{"formula": "ZrSi₂C₃", "sg": "#119", "xc": "DFT-PBE", "remark": "doubtful: it includes the strain energy of another functional's geometry", "formation energy per atom [eV atom⁻¹]": -0.03}
{"formula": "10H-ZnS", "case": "-0.5% [11-20] uniaxial strain", "xc": "DFT (LDA)", "orientationally averaged effective hole mass (harmonic average) [m_0]": 0.361, "lab value": "unstrained ZnS (phase not stated): hole mass 0.58 m_e (300 K, zincblende and wurtzite not distinguished)"}
{"formula": "theta-Al₂O₃", "case": "+0.8% [010] uniaxial strain", "xc": "rigid-ion Morse (force field)", "cell volume per atom [Å3/atom]": 9.0, "lab value": "unstrained Al2O3 (C2/m): volume 9.37 Å³/atom (diffraction)"}
{"formula": "AuVO₂ (gold vanadium oxide)", "sg": "#166", "case": "AFM, alternating (0001) planes", "xc": "DFT (LDA)", "magnetic moment per atom [μB/atom]": 0.00}
{"formula": "scheelite-type SrWO₄", "xc": "DFT (r2SCAN)", "calculated VBM–CBM gap [eV]": 4.85}
{"formula": "ZnV₂P₄O₁₄", "sg": "#2", "xc": "SevenNet-l3i5 (machine-learned potential)", "lowest optical-branch frequency at the BZ center (negative for an imaginary mode) [cm^-1]": -65.38}
{"formula": "ZrTaC₂ (zirconium tantalum carbide)", "sg": "#166", "xc": "PET-OMat-S (machine-learned potential)", "formation energy per atom [eV atom⁻¹]": -0.84}
{"formula": "CuCr₄VS₈ (copper chromium vanadium sulfide)", "sg": "#216", "case": "(001)-plane biaxial strain: -1.5%", "xc": "MACE-MPA-0 (machine-learned potential)", "remark": "not the ground state", "E(ε) − E(0) [meV per atom]": 2.681, "average of the two in-plane principal stresses (tension taken as positive) [GPa]": -1.619}
{"formula": "Ba₂TiSnO₆ (barium titanium tin oxide)", "sg": "#123", "xc": "DFT-PBE", "cell volume per atom [Å3/atom]": 13.9}
{"formula": "CoPtNi₆ intermetallic", "sg": "#123", "xc": "EAM (force field)", "bulk elastic modulus [GPa]": 194}
{"formula": "RhPtAl₂ intermetallic", "sg": "#123", "case": "fixed RhNiAl₂ cell", "xc": "DFT (r2SCAN)", "electronic density of states near the Fermi level (within about 0.2 eV) [states/eV per atom]": 0.490, "average Fermi velocity [10⁵ m/s]": 5.150}
{"formula": "ordered Sn₀.₂₅Si₀.₂₅Ge₀.₅", "sg": "#115", "xc": "SevenNet-l3i5 (machine-learned potential)", "cell volume per atom [Å3/atom]": 25.2}
{"formula": "Cd₂LaTaN₄ (cadmium lanthanum tantalum nitride)", "sg": "#119", "case": "P = 12 GPa", "xc": "MACE-MPA-0 (machine-learned potential)", "cell volume per atom [Å3/atom]": 13.4}
{"formula": "Co₂Cu intermetallic", "sg": "#164", "case": "(0001)-plane biaxial strain: -1.5%", "xc": "PET-OMat-S (machine-learned potential)", "cell volume per atom [Å3/atom]": 10.9}
{"formula": "TaNb2CN2", "sg": "Imm2", "case": "+1.5% biaxial strain in the (001) plane", "xc": "DFT-PBEsol", "electronic density of states near the Fermi level (within about 0.2 eV) [states/eV per atom]": 0.384, "E(ε) − E(0) [meV per atom]": 8.444, "average of the two in-plane principal stresses (tension taken as positive) [GPa]": 8.402}
{"formula": "Cu₂InAlS₄ (copper indium aluminum sulfide)", "sg": "#164", "xc": "SevenNet-l3i5 (machine-learned potential)", "lowest optical-branch frequency at the BZ center (negative for an imaginary mode) [cm^-1]": 17.75}